rhombohedral BiIn₂GaSe₆ (space group R3, no. 146); mBJ; computed electronic band gap: 1.19 eV
AgGaBr₄, atomically thin sheet; HSE; electron affinity (EA): 4.47 eV
MgB2C2 (space group P-3m1); GGA-PBE; average volume per atom: 7.5 Å³ per atom
Cu2CoSn (space group Fm-3m), at 4 GPa; LDA (VWN); computed electronic band gap: 0.00 eV
monoclinic Si₃CO₈ (space group C2, no. 5), biaxial ε_∥ = +1.5%, (001) plane; GGA-PBEsol; lattice parameter a: 6.667 Å; b: 6.659 Å; c-axis length: 6.508 Å; ρ: 2.578 g cm⁻³; mean nearest-neighbour distance: 1.522 Å; distance from oxygen to the closest atom in its first coordination shell: 1.384 Å
monoclinic K₃GaS₃ (space group P2₁/c, no. 14); HSE; computed electronic band gap: 3.73 eV
orthorhombic Cu₂NiSn (space group Pmmn, no. 59); PET-MAD-S 1.6 (machine-learned potential); average volume per atom: 13.4 Å³ per atom; vs measured: Cu2NiSn (Fm-3m): volume = 13.26 Å³/atom (diffraction)
YCd4PO4 (space group P4/mmm), +1.6% biaxial strain in the (001) plane; GGA-PBE; ΔE vs. the undeformed cell: 5.172 meV atom⁻¹; ⟨σ_∥⟩ (tension positive): 2.962 GPa